Calculations on CsRbSc2O4 (cesium rubidium scandium oxide) in Pm with DFT-r2SCAN yield a volume per atom of 15 A^3/atom.

With r2SCAN+rVV10, we obtain for SrSb4 in Im-3m a volume per atom of 35 A^3/atom.

With DFT-r2SCAN, we obtain for Mg4B6O13 in I-43m a total magnetic moment per atom of 0.0 μB per atom.

With DFT-r2SCAN, we obtain for intermetallic SrPt in P63/mmc a formation energy from the elements of -0.9 eV per atom.

With DFT-PBE, we obtain for intermetallic CaAuIn in F-43m a density of 7.11 g/cc, a formation energy ΔEcp relative to the most competing phases of 112 meV per atom, an atomisation energy per atom of 2.99 eV per atom and an electronic DOS g(EF) of 0.83 per eV per atom.

With DFT-HSE06, we obtain for MgZrCl6 in Fm-3m a calculated bandgap of 4.3 eV.

Calculations on Cu3S4Sb in P-43m with DD-r2SCANH with spin-orbit coupling yield an Eg^dir − Eg (DD-r2SCANH) of 0.05 eV.

Calculations on intermetallic Rb2SrZnBi2 in R-3m with DFT-HSE06 yield a total magnetic moment per atom of 0.0 μB per atom.

With DFT-HSE06, we obtain for ClTeY in P21/m a calculated min. direct gap of 2.49 eV.

With DFT-r2SCAN, we obtain for sodium aurate in C2/m (temperature: 300) a lattice thermal conductivity along the most conductive direction at room temperature (BTE, r2SCAN) of 43.97 W/(m·K), a smallest principal value of the lattice thermal conductivity tensor at room temperature calculated with the r²SCAN functional of 3.74 W/(m·K), a κph anisotropy (most conductive over least conductive direction) at room temperature in r2SCAN of 11.8, an isotropic average of the lattice thermal conductivity tensor at room temperature without isotopic disorder (phonon Boltzmann equation, r2SCAN meta-GGA) of 17.86 W/(m·K), a r2SCAN average phonon linewidth-to-frequency ratio at room temperature of 2.5 % and an off-diagonal share of the lattice thermal conductivity at room temperature from r2SCAN Boltzmann transport of 1 %.

Calculations on intermetallic Sc2Al in P63/mmc with DFT-r2SCAN yield a total magnetic moment per atom of 0.3 μB per atom.

Calculations on Cd2GeLi2Po5 in C2 with DFT-HSE06 yield a formation energy from the elements of -0.4 eV per atom.

Calculations on YbBeF4 (ytterbium beryllium fluoride) in I41/a with DFT-r2SCAN yield a formation energy from the elements of -3.8 eV per atom.

Calculations on Ti4Mo2HgIn in Pmmm with DFT-r2SCAN yield a total magnetic moment per atom of 0.0 μB per atom.

With DFT-r2SCAN, we obtain for Ti2Ta4ZnGe in P4/mmm a density of 11.93 g/cc, a formation energy ΔEcp relative to the most competing phases of 103 meV per atom, an atomisation energy per atom of 6.02 eV per atom and an electronic DOS g(EF) of 0.72 per eV per atom.

With DFT-HSE06, we obtain for CsGaCl4 in Pnma a calculated min. direct gap of 6.15 eV.

In experiments on Li3PO4 (Pmn21), the refractive index is 1.55 (at 589 nm, least principal value, optical mineralogy). With r2SCAN, of the electrons alone, at long wavelengths, we obtain for β-lithium phosphate a refractive index (RI) of 1.563 and a birefringence magnitude of 0.013.

With PBEsol, harmonic, we obtain for BaPtP (barium platinum phosphide) in P-6m2 a PBEsol frequency of the lowest zone-center optical mode (imaginary given as negative) of 87 cm-1, a GGA-PBEsol frequency of the top Gamma-point phonon excluding the LO shift of 296 cm-1, a min ωph(q) over cell-doubling q (PBEsol, < 0 if imaginary) of 57 cm-1, a most negative phonon frequency (PBEsol, 0 if no imaginary modes) of 0 cm-1, a highest phonon frequency calculated with PBEsol of 326 cm-1 and a centroid of the PBEsol phonon density of states of 134 cm-1.

With DFT-r2SCAN, we obtain for BiSeBr in Pnma an ion-clamped dielectric constant of 7.97.

Calculations on Ti2NH in P3m1 with PBEsol with the coupling to phonons yield a Sommerfeld coefficient of 2.92 mJ/(mol K²).

Calculations on K2ThSb2 (potassium thorium antimonide) in P-3m1 with r2SCAN+rVV10 yield a volume per atom of 37 A^3/atom.

With r2SCAN+rVV10, we obtain for Hg2Mo4Se5Te3 in Pm a formation energy from the elements of -0.5 eV per atom.

With r2SCAN, of the electrons alone, at long wavelengths, we obtain for Ba2PbZrO6 (barium lead zirconium oxide) in P4/mbm a refractive index (RI) of 2.253 and a birefringence magnitude of 0.066.

Calculations on Rb2(IO3)(NO3) in Pc with DFT-HSE06 yield a calculated bandgap of 4.3 eV.

Calculations on intermetallic KAg in Fm-3m with r2SCAN+rVV10 yield a volume per atom of 39 A^3/atom.

With DFT-r2SCAN, we obtain for Re2Os4AlB5 in P-6m2 a volume per atom of 11 A^3/atom.

Calculations on intermetallic Pt7Zn in Fm-3m with anisotropic Eliashberg theory in r2SCAN yield a superconducting transition temperature from anisotropic Eliashberg theory with the r2SCAN functional of 0.9 K.

With DFT-r2SCAN, we obtain for Be2TiO4 (beryllium titanium oxide) in I-42d a total magnetic moment per atom of 0.0 μB per atom.

With DFT-r2SCAN, we obtain for chalcopyrite lithium aluminum telluride a volume per atom of 30 A^3/atom.

Calculations on RbZnVO4 (rubidium zinc vanadium oxide) in Pna21 with DFT-r2SCAN yield a density of 3.73 g/cc, a formation energy ΔEcp relative to the most competing phases of -24 meV per atom and an atomisation energy per atom of 4.92 eV per atom.

Calculations on BaLaCuS3 (barium lanthanum copper sulfide) in Cmcm with r2SCAN, of the electrons alone yield a refractive index (RI) of 2.430 and a birefringence magnitude of 0.186.

With r2SCAN+rVV10, we obtain for P2S6Sn in Pnn2 a formation energy from the elements of -0.3 eV per atom.